Relaxed structures from a DFT study of V on Al's site in Al2O3 (R-3c); neutral

They can include metastable forms, forms that only their symmetry keeps from distorting, and reference structures, such as a clean host or a free molecule. Many lattices were held, and may come from another functional.

A supercell with the defect (31 Al, 48 O and 1 V atoms, net moment 2 μB), relaxed in r2SCAN:
80
Lattice="-4.7539 -8.2341 0 -9.5079 0 0 -4.7539 -2.7447 -8.6536" pbc="T T T"
Al -14.262 -8.234 -8.412
Al -9.513 -8.212 -8.424
Al -11.863 -4.123 -8.425
Al -7.147 -4.133 -8.424
O -13.36 -9.598 -7.569
O -8.538 -9.525 -7.601
O -15.894 -8.331 -7.569
O -11.155 -8.348 -7.569
O -13.531 -6.77 -7.569
O -8.776 -6.739 -7.575
O -10.958 -5.497 -7.576
O -6.207 -5.486 -7.569
O -13.486 -4.311 -7.599
O -8.789 -4.229 -7.575
O -11.161 -2.631 -7.57
O -6.497 -2.631 -7.6
V -4.754 -2.746 -6.754
Al -11.883 -6.863 -6.731
Al -7.13 -6.859 -6.731
Al -9.51 -2.745 -6.731
Al -9.508 -5.489 -6.251
Al -16.625 -9.593 -6.25
Al -11.903 -9.599 -6.249
Al -14.258 -5.508 -6.249
O -14.985 -9.718 -5.404
O -10.27 -9.694 -5.366
O -12.617 -8.12 -5.404
O -7.86 -8.121 -5.407
O -15.184 -6.867 -5.403
O -10.429 -6.86 -5.408
O -12.61 -5.603 -5.406
O -7.86 -5.603 -5.408
O -10.235 -4.007 -5.409
O -5.486 -4.048 -5.366
O -12.769 -2.727 -5.367
O -8.054 -2.747 -5.406
Al -14.262 -8.234 -4.563
Al -9.507 -8.223 -4.559
Al -11.876 -4.123 -4.559
Al -7.141 -4.122 -4.559
Al -11.886 -6.862 -4.086
Al -7.13 -6.862 -4.086
Al -9.508 -2.743 -4.086
Al -4.755 -2.744 -4.067
O -10.968 -8.227 -3.234
O -6.209 -8.234 -3.243
O -13.534 -6.972 -3.243
O -8.781 -6.97 -3.247
O -11.154 -5.377 -3.248
O -6.407 -5.384 -3.234
O -8.589 -4.119 -3.248
O -3.83 -4.115 -3.241
O -11.149 -2.855 -3.234
O -6.403 -2.859 -3.24
O -8.78 -1.259 -3.244
O -4.028 -1.258 -3.241
Al -9.508 -5.489 -2.404
Al -4.75 -5.491 -2.405
Al -7.134 -1.375 -2.406
Al -2.377 -1.368 -2.405
Al -14.262 -8.234 -1.921
Al -9.513 -8.233 -1.925
Al -11.882 -4.113 -1.925
Al -7.129 -4.121 -1.925
O -12.614 -8.346 -1.074
O -7.867 -8.348 -1.096
O -5.482 -6.753 -1.075
O -10.236 -6.749 -1.084
O -12.802 -5.481 -1.097
O -8.053 -5.49 -1.084
O -10.234 -4.231 -1.084
O -5.481 -4.228 -1.082
O -7.854 -2.641 -1.097
O -3.107 -2.634 -1.082
O -10.427 -1.371 -1.074
O -5.674 -1.374 -1.082
Al -7.146 -6.863 -0.246
Al -11.879 -6.848 -0.247
Al -9.498 -2.757 -0.246
Al -4.754 -2.745 -0.239

A supercell with the defect (63 Al, 96 O and 1 V atoms, net moment 2 μB), relaxed in r2SCAN:
160
Lattice="9.5079 -5.4894 -4.3268 0 10.9788 -4.3268 9.5079 5.4894 4.3268" pbc="T T T"
V 9.508 5.489 -6.755
Al 9.51 2.726 -6.25
Al 7.113 6.869 -6.25
Al 11.9 6.873 -6.25
O 8.779 -1.48 -5.41
O 8.584 1.366 -5.408
O 11.16 2.633 -5.409
O 8.776 4.187 -5.365
O 6.208 5.487 -5.409
O 11.001 5.507 -5.365
O 8.746 6.774 -5.365
O 13.54 6.751 -5.408
O 11.155 8.349 -5.409
O 6.399 8.351 -5.408
Al 9.51 0.005 -4.566
Al 7.121 4.112 -4.556
Al 11.895 4.111 -4.556
Al 4.757 8.23 -4.566
Al 9.508 8.246 -4.556
Al 14.256 8.234 -4.566
Al 9.5 -2.721 -4.099
Al 7.13 1.371 -4.085
Al 11.885 1.372 -4.089
Al 4.753 5.489 -4.089
Al 9.508 5.489 -4.063
Al 14.264 5.489 -4.085
Al 2.401 9.601 -4.099
Al 7.13 9.608 -4.085
Al 11.885 9.607 -4.089
Al 16.622 9.588 -4.099
O 10.479 -4.034 -3.274
O 0.775 9.411 -3.274
O 17.27 11.092 -3.274
O 7.858 -2.857 -3.243
O 5.482 -1.258 -3.246
O 10.236 -1.249 -3.249
O 8.051 0 -3.244
O 12.806 0.002 -3.248
O 5.481 1.262 -3.245
O 10.235 1.267 -3.247
O 7.853 2.85 -3.234
O 12.613 2.854 -3.245
O 5.673 4.117 -3.245
O 10.432 4.117 -3.235
O 15.183 4.116 -3.245
O 3.106 5.377 -3.248
O 7.858 5.375 -3.235
O 12.621 5.376 -3.234
O 5.487 6.971 -3.247
O 10.234 6.975 -3.235
O 14.99 6.972 -3.244
O 3.308 8.228 -3.249
O 8.05 8.242 -3.234
O 12.801 8.231 -3.247
O 17.561 8.233 -3.243
O 5.483 9.496 -3.244
O 10.237 9.496 -3.245
O 14.979 9.489 -3.249
O 3.105 11.092 -3.243
O 7.86 11.091 -3.245
O 12.612 11.089 -3.248
Al 7.131 -1.371 -2.402
Al 11.885 -1.37 -2.407
Al 4.753 2.745 -2.404
Al 9.506 2.745 -2.401
Al 14.261 2.744 -2.404
Al 2.379 6.86 -2.407
Al 7.132 6.863 -2.401
Al 11.886 6.86 -2.401
Al 16.637 6.861 -2.402
Al 4.755 10.978 -2.402
Al 9.509 10.979 -2.404
Al 14.26 10.978 -2.407
Al 4.755 0.001 -1.925
Al 9.508 0.002 -1.924
Al 14.257 0 -1.929
Al 2.38 4.121 -1.929
Al 7.131 4.117 -1.918
Al 11.885 4.118 -1.918
Al 16.638 4.118 -1.925
Al 4.756 8.233 -1.924
Al 9.507 8.234 -1.918
Al 14.26 8.233 -1.924
Al 7.131 12.35 -1.925
Al 11.887 12.347 -1.929
O 3.837 -1.374 -1.083
O 8.587 -1.368 -1.08
O 13.339 -1.371 -1.082
O 1.649 -0.11 -1.076
O 6.402 -0.109 -1.082
O 11.156 -0.11 -1.084
O 15.901 -0.113 -1.097
O 4.029 1.485 -1.084
O 8.78 1.484 -1.08
O 13.531 1.485 -1.087
O 18.286 1.483 -1.076
O 6.211 2.745 -1.08
O 10.963 2.745 -1.08
O 15.715 2.747 -1.084
O 1.459 2.754 -1.098
O 4.028 4.008 -1.087
O 8.78 4.006 -1.078
O 13.533 4.007 -1.08
O 1.651 5.601 -1.082
O 6.403 5.601 -1.08
O 11.156 5.6 -1.078
O 15.909 5.599 -1.082
O 3.835 6.861 -1.084
O 8.587 6.862 -1.078
O 13.341 6.862 -1.08
O 6.403 8.122 -1.08
O 11.157 8.122 -1.08
O 15.907 8.12 -1.08
O 4.029 9.716 -1.08
O 8.779 9.717 -1.08
O 13.533 9.716 -1.084
O 6.212 10.978 -1.082
O 10.965 10.976 -1.087
O 8.779 12.236 -1.084
O 13.533 12.238 -1.082
O 6.4 13.832 -1.083
O 11.163 13.827 -1.098
O 8.588 15.095 -1.076
Al 2.385 1.388 -0.248
Al 7.132 1.372 -0.24
Al 11.884 1.372 -0.243
Al 16.621 1.372 -0.248
Al 4.754 5.49 -0.243
Al 9.508 5.489 -0.237
Al 14.262 5.491 -0.24
Al 7.13 9.606 -0.24
Al 11.885 9.606 -0.243
Al 9.517 13.708 -0.248
Al 4.763 2.748 0.239
Al 9.508 2.744 0.241
Al 14.254 2.751 0.239
Al 7.13 6.862 0.241
Al 11.885 6.862 0.241
Al 9.506 10.969 0.239
O 5.677 1.371 1.081
O 10.427 1.37 1.078
O 15.16 1.386 1.084
O 3.129 2.646 1.084
O 7.859 2.635 1.083
O 12.609 2.635 1.076
O 5.485 4.231 1.076
O 10.234 4.228 1.083
O 8.053 5.491 1.083
O 12.804 5.489 1.083
O 10.237 6.749 1.083
O 5.481 6.753 1.078
O 7.86 8.344 1.083
O 12.616 8.345 1.078
O 10.429 9.603 1.076
O 7.857 10.866 1.081
O 10.235 12.435 1.084
Al 7.129 4.121 1.92
Al 11.882 4.114 1.92
Al 9.512 8.233 1.92
Al 9.508 5.489 2.405

A supercell with the defect (31 Al, 48 O and 1 V atoms, net moment 2 μB), relaxed in HSE06:
80
Lattice="-4.7509 -8.2288 0 -9.5018 0 0 -4.7509 -2.7429 -8.6486" pbc="T T T"
Al -14.253 -8.229 -8.407
Al -9.507 -8.207 -8.419
Al -11.857 -4.121 -8.419
Al -7.142 -4.129 -8.419
O -13.351 -9.592 -7.565
O -8.535 -9.523 -7.598
O -15.884 -8.327 -7.565
O -11.148 -8.343 -7.565
O -13.523 -6.765 -7.566
O -8.771 -6.735 -7.572
O -10.951 -5.494 -7.572
O -6.203 -5.483 -7.565
O -13.481 -4.305 -7.596
O -8.783 -4.226 -7.571
O -11.154 -2.629 -7.566
O -6.489 -2.628 -7.596
Al -11.875 -6.859 -6.729
Al -7.126 -6.855 -6.729
Al -9.504 -2.744 -6.729
V -4.751 -2.744 -6.746
Al -16.613 -9.586 -6.246
Al -11.897 -9.593 -6.245
Al -14.249 -5.506 -6.245
Al -9.502 -5.486 -6.247
O -14.975 -9.712 -5.401
O -10.262 -9.69 -5.366
O -12.61 -8.114 -5.402
O -7.856 -8.116 -5.405
O -15.175 -6.863 -5.401
O -10.422 -6.856 -5.405
O -12.602 -5.599 -5.404
O -7.855 -5.6 -5.405
O -10.229 -4.004 -5.406
O -5.481 -4.044 -5.367
O -12.764 -2.726 -5.367
O -8.049 -2.745 -5.404
Al -14.253 -8.229 -4.561
Al -9.502 -8.219 -4.559
Al -11.869 -4.12 -4.559
Al -7.135 -4.12 -4.558
Al -11.878 -6.857 -4.083
Al -7.126 -6.858 -4.083
Al -9.502 -2.742 -4.083
Al -4.752 -2.743 -4.06
O -10.961 -8.222 -3.233
O -6.206 -8.229 -3.242
O -13.525 -6.969 -3.242
O -8.775 -6.966 -3.246
O -11.148 -5.373 -3.247
O -6.403 -5.38 -3.233
O -8.583 -4.117 -3.247
O -3.828 -4.113 -3.24
O -11.142 -2.853 -3.233
O -6.399 -2.858 -3.239
O -8.775 -1.258 -3.243
O -4.026 -1.257 -3.24
Al -9.502 -5.486 -2.404
Al -4.747 -5.488 -2.406
Al -7.13 -1.374 -2.406
Al -2.376 -1.368 -2.405
Al -14.253 -8.229 -1.92
Al -9.507 -8.228 -1.923
Al -11.874 -4.111 -1.923
Al -7.125 -4.119 -1.923
O -12.606 -8.341 -1.075
O -7.863 -8.343 -1.096
O -10.23 -6.745 -1.084
O -5.479 -6.749 -1.076
O -12.794 -5.478 -1.097
O -8.049 -5.488 -1.084
O -10.227 -4.228 -1.084
O -5.477 -4.226 -1.082
O -7.849 -2.64 -1.097
O -3.105 -2.632 -1.082
O -10.421 -1.371 -1.075
O -5.671 -1.373 -1.082
Al -7.14 -6.86 -0.247
Al -11.873 -6.844 -0.248
Al -9.492 -2.754 -0.247
Al -4.751 -2.743 -0.24

A supercell with the defect (31 Al, 48 O and 1 V atoms, net moment 2 μB), relaxed in PBEsol:
80
Lattice="-4.7727 -8.2666 0 -9.5455 0 0 -4.7727 -2.7555 -8.6721" pbc="T T T"
Al -14.318 -8.267 -8.428
Al -9.551 -8.248 -8.438
Al -11.912 -4.137 -8.439
Al -7.172 -4.148 -8.438
O -13.407 -9.637 -7.587
O -8.577 -9.574 -7.617
O -15.96 -8.368 -7.587
O -11.201 -8.382 -7.586
O -13.587 -6.792 -7.587
O -8.813 -6.766 -7.592
O -11 -5.518 -7.592
O -6.23 -5.509 -7.587
O -13.547 -4.318 -7.614
O -8.823 -4.247 -7.591
O -11.205 -2.639 -7.587
O -6.51 -2.64 -7.614
V -4.773 -2.757 -6.759
Al -11.931 -6.889 -6.749
Al -7.159 -6.888 -6.749
Al -9.547 -2.756 -6.749
Al -16.695 -9.635 -6.263
Al -11.945 -9.638 -6.261
Al -14.317 -5.524 -6.262
Al -9.546 -5.511 -6.262
O -15.045 -9.759 -5.417
O -10.305 -9.738 -5.38
O -12.665 -8.151 -5.417
O -7.891 -8.153 -5.42
O -15.246 -6.893 -5.417
O -10.472 -6.887 -5.42
O -12.66 -5.626 -5.42
O -7.89 -5.627 -5.42
O -5.506 -4.058 -5.38
O -10.275 -4.021 -5.421
O -8.086 -2.757 -5.42
O -12.828 -2.74 -5.382
Al -14.319 -8.267 -4.578
Al -9.544 -8.256 -4.573
Al -11.925 -4.141 -4.573
Al -7.17 -4.137 -4.572
Al -11.933 -6.89 -4.093
Al -7.158 -6.889 -4.093
Al -9.547 -2.754 -4.093
Al -4.774 -2.755 -4.071
O -6.232 -8.267 -3.252
O -13.589 -7.002 -3.251
O -8.816 -6.999 -3.254
O -11.201 -5.397 -3.255
O -8.621 -4.135 -3.255
O -8.817 -1.262 -3.252
O -11.009 -8.26 -3.243
O -6.434 -5.402 -3.243
O -3.844 -4.132 -3.249
O -11.195 -2.868 -3.243
O -6.43 -2.871 -3.247
O -4.044 -1.261 -3.248
Al -9.546 -5.511 -2.413
Al -4.77 -5.513 -2.414
Al -7.163 -1.379 -2.414
Al -2.386 -1.375 -2.414
Al -14.318 -8.267 -1.922
Al -9.549 -8.266 -1.926
Al -11.93 -4.131 -1.926
Al -7.158 -4.137 -1.926
O -12.662 -8.381 -1.079
O -7.895 -8.383 -1.097
O -10.275 -6.775 -1.087
O -5.504 -6.778 -1.079
O -12.856 -5.505 -1.098
O -8.087 -5.511 -1.087
O -10.274 -4.25 -1.087
O -5.502 -4.247 -1.085
O -7.885 -2.649 -1.098
O -3.118 -2.644 -1.085
O -10.47 -1.378 -1.079
O -5.698 -1.379 -1.085
Al -11.927 -6.877 -0.251
Al -7.172 -6.89 -0.25
Al -9.537 -2.767 -0.25
Al -4.773 -2.756 -0.243
